First-principles data

G0W0@r²SCAN predicts that AlBO₃ (C2/c, #15) has a theoretical G0W0 band gap of 10.22 eV.

r2SCAN gives NaLiSr₄Co₁₆Al₁₂Si₄ (P4/mmm, #123) an area-weighted mean surface energy from the Wulff construction of 0.65 J/m2, a proportion of the equilibrium particle surface occupied by the dominant facet type of 72 %, a flatness of the equilibrium crystal habit of 5.52, an elongation of the equilibrium morphology of 1 and a formation energy ΔEf for a 5 nm crystallite of -0.311 eV/atom.

an estimate of Ce³⁺'s light (PBEsol ΔSCF and a learned potential's force constants, scaled to measurement) predicts that Li₅Y₅Al₄Si₂P₄N₂₀ (I-4, #82) has an estimated photon energy of 5d → 4f emission from trivalent cerium of 2.34 eV.

r2SCAN predicts that Cr₂Al intermetallic (I4/mmm, #139) has a volumetric mass density of 5.43 g cm⁻³, a decomposition energy (negative if stable) of 15 meV per atom, a cohesive energy of the solid of 3.66 eV/atom and a DOS at the Fermi level of 0.10 per eV per atom. As measured, Cr2Al (I4/mmm) has a density of 5.633 g/cm³ (X-ray).

r2SCAN predicts that a (210) slab of tungsten boride WB (Pnma, #62) (slab: large) has a ΔE_ads(H₂O) at the r²SCAN level of -0.80 eV and a H₂O adsorption energy minus NH₃ adsorption energy with the r2SCAN meta-GGA functional of 0.51 eV.

r²SCAN+rVV10 gives the lithium protactinium oxide LiPaO₃ (R-3m, #166) a shear modulus of 68 GPa and an elastic modulus of 178 GPa.

r2SCAN predicts that NaSr2(SO4)(SeO4)(OH) (P3121) has a volumetric mass density of 3.73 g cm⁻³ and a cohesive energy of the solid of 4.51 eV/atom.

r²SCAN+D4 gives Ge₅As₂Te₈ (P-3m1, #164) an interlayer slip barrier per unit area of 2.29 meV/Å² and an interlayer sliding barrier (at the harder gap if there are two) of 2.29 meV/Å².

r²SCAN+rVV10 predicts that a (0001) slab of niobium tin carbide Nb₆Sn₃C₄ (P-31m, #162) has a vacuum work function of 5.21 eV.

r2SCAN predicts that the hafnium tantalum nitride Hf₂Ta₂N₅ (C2/m, #12) has a bulk modulus B0 of 266 GPa.

r²SCAN+rVV10 predicts that a (100) slab of cesium sodium gallium arsenide Cs₂NaGaAs₂ (Ibam, #72) has an ionisation energy I at the semilocal level of 2.22 eV and a CBM depth below vacuum (semi-local functional) of 0.66 eV.

r²SCAN+U predicts that the bismuth chromium vanadium oxide Bi₂CrVO₈ (I-4, #82) has a maximum on-site magnetic moment of 0.82 Bohr magnetons, a μ_0M_s of 0.08 T, a magnitude of the spin polarization at the Fermi level of 100 % and an energetic preference for ferromagnetism over the lowest-lying alternative ordering of 7 meV per magnetic atom.